Computed values

trigonal Hf2 O9 Pb3 Ta1 (P-3m1, trigonal) / DFT (PBEsol) / atomic volume: 13.7 Å³ per atom
CuGe2P3 (Cc) / optPBE-vdW / atomic volume: 20.1 Å³ per atom
rhombohedral Ca1 La1 O1 P1 (R-3m, rhombohedral) / DFT (r2SCAN) / atomic volume: 22.9 Å³ per atom
GaAlBSb3 (Cc), P1 order with 71% unlike pairs / hybrid DFT (HSE06) / atomic volume: 24.8 Å³ per atom
Al6N2P3As (Cm) / DFT (PBEsol) / atomic volume: 16.7 Å³ per atom
orthorhombic Co5 Mn1 Tl6 (Cmmm, orthorhombic) / hybrid DFT (HSE06) (remark: doubtful) / atomic volume: 20.3 Å³ per atom
tetragonal Ga4 La1 Rh1 Si2 (P4/mmm, tetragonal) / DFT (r2SCAN) / atomic volume: 18.3 Å³ per atom
Ag5Al4 (P-1), +1.5% uniaxial strain along [001] / SevenNet-0 (machine-learned potential) / atomic volume: 17.0 Å³ per atom
Y4PdCu2Zn (R-3m) / DFT (r2SCAN) / atomic volume: 21.4 Å³ per atom
TiIrRhCd (F-43m) / DFT (PBEsol) / atomic volume: 15.1 Å³ per atom
pyrite-type PbO2 (Pa-3, cubic), (001)-plane biaxial strain: -1% / MACE-MPA-0 (machine-learned potential) / atomic volume: 13.4 Å³ per atom; vs lab value: unstrained PbO2 (P42/mnm): volume = 13.88 Å³/atom (diffraction)
monoclinic Ag2 Cr1 Cu2 Te4 (C2/m, monoclinic) / DFT (PBEsol) / atomic volume: 21.1 Å³ per atom
cubic Rh (Fm-3m, cubic), (110)-plane biaxial strain: -1% / SevenNet-0 (machine-learned potential) / atomic volume: 14.1 Å³ per atom; vs lab value: unstrained Rh (Fm-3m): volume = 13.75 Å³/atom (diffraction)
cubic Cr7 O12 Sr1 (Im-3, cubic) / DFT (PBEsol) / atomic volume: 9.8 Å³ per atom
monoclinic Cu4 S1 Se1 Sn2 Te4 (Cm, monoclinic) / PET-OMAD-S (machine-learned potential) / atomic volume: 25.7 Å³ per atom
CrSi2-type WAl2, at p = 2 GPa / DFT (r2SCAN) / atomic volume: 15.0 Å³ per atom
Ti3VO8 (C222) / DFT (r2SCAN) / atomic volume: 11.3 Å³ per atom
triclinic C16H22O8 (P-1, triclinic) / MACE-MPA-0+D3(BJ) (machine-learned potential) / atomic volume: 9.7 Å³ per atom; vs lab value: volume = 9.77 Å³/atom (293 K, diffraction)
trigonal Pt1 Te2 (P-3m1, trigonal), (0001)-plane biaxial strain: -2% / DFT (PBEsol) (remark: doubtful: it relaxed to a cell whose proportions differ from the given one's by over 8%) / atomic volume: 23.7 Å³ per atom; vs lab value: unstrained Pt1 Te2 (P-3m1): volume = 24.43 Å³/atom (diffraction)
rhombohedral Cl6 K2 Sc1 Tl1 (R3, rhombohedral) / DFT (PBEsol) / atomic volume: 30.3 Å³ per atom
orthorhombic Mo1 O8 V2 (Cmm2, orthorhombic) / DFT (PBEsol) / atomic volume: 12.8 Å³ per atom; vs lab value: volume = 13.18 Å³/atom (diffraction)
monoclinic Ge4 Nb1 Ni4 W3 (Pm, monoclinic), (001)-plane biaxial strain: +1.5% / SevenNet-l3i5 (machine-learned potential) / atomic volume: 14.1 Å³ per atom
orthorhombic Bi2 K1 Na1 O12 Ti4 (Amm2, orthorhombic) / DFT (PBEsol) (remark: doubtful: it relaxed to a cell whose proportions differ from the given one's by over 8%) / atomic volume: 12.5 Å³ per atom
Si2GeSn (P2/m), +1.5% biaxial strain in the (010) plane / DFT (PBEsol) / atomic volume: 24.5 Å³ per atom